{"formula": "tetragonal ordered Ta0.5Nb0.5Ir2Al3", "sg": "I4/mmm", "xc": "r²SCAN", "remark": "without LO-TO splitting", "highest phonon wavenumber at q = 0 (without LO–TO splitting) [cm-1]": 440}
{"formula": "InGa5PSb5", "sg": "P3m1", "xc": "r2SCANh+SOC", "remark": "doubtful: the k-points may have missed a band edge, or a crossing of bands", "calculated electronic band gap [eV]": 0.47}
{"formula": "chalcopyrite AgAlS2", "sg": "I-42d", "xc": "PET-OMAD-S (machine-learned potential)", "V/N [A^3/atom]": 20.7, "expt.": "volume = 20.80 Å³/atom (diffraction)"}
{"formula": "rhombohedral InNSc2", "sg": "R-3m", "xc": "GGA-PBEsol", "resistivity ρ at 300 K [uOhm cm]": 17.5}
{"formula": "hexagonal NiRhY", "sg": "P-6m2", "xc": "GGA-PBEsol", "lowest q = 0 optical phonon frequency ν_opt (minus sign if imaginary) [cm-1]": 129.7}
{"formula": "monoclinic SSeSi", "sg": "P2/m", "xc": "r2SCAN+D3(BJ)", "remark": "without LO-TO splitting", "highest phonon wavenumber at q = 0 (without LO–TO splitting) [cm-1]": 528}
{"formula": "tetragonal MgS", "sg": "P4_2/mnm", "xc": "GGA-PBEsol", "elastic stiffness c33 [GPa]": 93.83, "elastic stiffness c44 [GPa]": 15.67, "Poisson's ratio from the Hill-averaged bulk and shear moduli": 0.427}
{"formula": "tetragonal Hf2Pt3Sc", "sg": "P4/mmm", "xc": "GGA-PBEsol", "V/N [A^3/atom]": 17.8}